Computed values

formula  symmetry  system  functional  remark  result  experiment
K<sub>5</sub>CuO<sub>2</sub>Te  P4/mmm, no. 123  -  DFT-r2SCAN  -  lowest ω<sub>opt</sub>(Γ) (< 0 if imaginary) 70.96 1/cm; κ<sub>l</sub>,avg (300 K) 1.690 W m-1 K-1; 300 K lattice thermal conductivity (LTC) transverse to the c axis 1.755 W m-1 K-1; lattice thermal conductivity parallel to c (300 K) 1.559 W m-1 K-1; isotopically pure lattice thermal conductivity κ<sub>pure</sub> at 300 K, averaged over x, y and z 1.701 W m-1 K-1  -
FrAuSe  Cmcm  on the lattice of FrAuS  r2SCAN+D3(BJ)-ATM  without LO-TO splitting  ω<sub>max</sub>(Γ) 250 1/cm  -
3R-AgInO<sub>2</sub>  -  -1% [11-20] uniaxial strain  DFT-r2SCAN  -  lowest ω<sub>opt</sub>(Γ) (< 0 if imaginary) 80.22 1/cm  -
RbLaPbF<sub>6</sub> (rubidium lanthanum lead fluoride)  P3, no. 143  -  DFT-r2SCAN  -  calculated bandgap energy 5.70 eV  -
ZnPbAs<sub>2</sub> (zinc lead arsenide)  R3m, no. 160  -  DFT-r2SCAN  -  formation enthalpy -0.10 eV per atom  -
Ag2CdGeSe2Te2  C2  -1% uniaxial strain along [010]  DFT-r2SCAN  -  longest Te–neighbour distance in the first coordination sphere 2.853 Å; mean transverse normal strain 0.416 %  -
NbTiMn4  F-43m  -  WC  -  calculated bandgap energy 0.00 eV  -
Li<sub>2</sub>SnO<sub>3</sub> (lithium tin oxide)  Cmmm, no. 65  -1.2% [100] uniaxial strain  DFT-HSE06  -  longest O–neighbour distance in the first coordination sphere 2.170 Å; mean transverse normal strain 0.374 %  -
intermetallic Ba<sub>3</sub>La  Cmmm, no. 65  -  DFT-r2SCAN  -  formation enthalpy 0.13 eV per atom  -
Ba3Lu4O9  R3  -  WC  -  calculated minimum direct energy gap 3.377 eV  band gap 5.64 eV (powder, diffuse reflectance)
intermetallic CuIn  P6/mmm, no. 191  -  DFT-HSE06  -  V/N 18.8 Å^3/atom  -
intermetallic Mg<sub>2</sub>ZrCu  I4/mmm, no. 139  -  PET-OMat-S (machine-learned potential)  -  lowest ω<sub>opt</sub>(Γ) (< 0 if imaginary) 68.74 1/cm  -